CrCaO3 (Pnma)
functional: PBEsol
largest atomic moment: 1.35 μB
magnetisation: 0.00 T
size of the spin polarisation at Fermi level: 0.00 %
lead of parallel spins over the best other order: -73 meV per magnetic atom
measured: ordered moment 1.38 μB (orthorhombic GdFeO3-type perovskite, powder, for Cr, 1.8 K, zero-field muon spin rotation)

double perovskite IrYSr2O6 (P21/c)
functional: r2SCAN
largest atomic moment: 0.86 μB
magnetisation: 0.17 T
size of the spin polarisation at Fermi level: 100 %
lead of parallel spins over the best other order: 12 meV per magnetic atom

Sn6Mn6Ho (P6/mmm)
functional: r2SCAN
remark: 4f moments left out; the magnetic order is undecided
largest atomic moment: 3.66 μB
magnetisation: 0.00 T
size of the spin polarisation at Fermi level: 0.00 %
lead of parallel spins over the best other order: -1 meV per magnetic atom
measured: ordered moment 8.43 μB (for Ho, quoted experimental value), saturation moment per atom 0.2538 μB (4.2 K, high-field free-powder magnetisation)

Fe3P6O20 (C2221)
functional: r²SCAN+U
remark: the magnetic order is undecided
largest atomic moment: 4.10 μB
magnetisation: 0.17 T
lead of parallel spins over the best other order: -5 meV per magnetic atom

RuCoS4 (P21/c)
functional: r2SCAN
largest atomic moment: 1.15 μB
magnetisation: 0.13 T
size of the spin polarisation at Fermi level: 100 %
lead of parallel spins over the best other order: 26 meV per magnetic atom

half-Heusler NiTiSb
functional: r2SCAN
largest atomic moment: 0.46 μB
magnetisation: 0.00 T
size of the spin polarisation at Fermi level: 0.00 %
lead of parallel spins over the best other order: -10 meV per magnetic atom

SrCaCrP2O8 (P-1)
functional: r²SCAN+U
largest atomic moment: 2.99 μB
magnetisation: 0.00 T
lead of parallel spins over the best other order: -55 meV per magnetic atom

BiMnSrF (P4/nmm)
functional: r2SCAN
largest atomic moment: 4.22 μB
magnetisation: 0.00 T
lead of parallel spins over the best other order: -309 meV per magnetic atom

VBa2S4 (P21/m)
functional: r²SCAN+rVV10
remark: the magnetic order is undecided
largest atomic moment: 0.85 μB
magnetisation: 0.06 T

MnMgBi2O6 (C2/c)
functional: r²SCAN+U
largest atomic moment: 2.60 μB
magnetisation: 0.00 T
lead of parallel spins over the best other order: -3 meV per magnetic atom

Y3Co13B2 (P6/mmm)
functional: r2SCAN
largest atomic moment: 1.92 μB
magnetisation: 0.88 T
size of the spin polarisation at Fermi level: 67 %
lead of parallel spins over the best other order: 4 meV per magnetic atom

K2CoV2O7 (P-421m)
functional: r²SCAN+U
remark: the magnetic order is undecided
largest atomic moment: 2.50 μB
magnetisation: 0.18 T
lead of parallel spins over the best other order: 0.0 meV per magnetic atom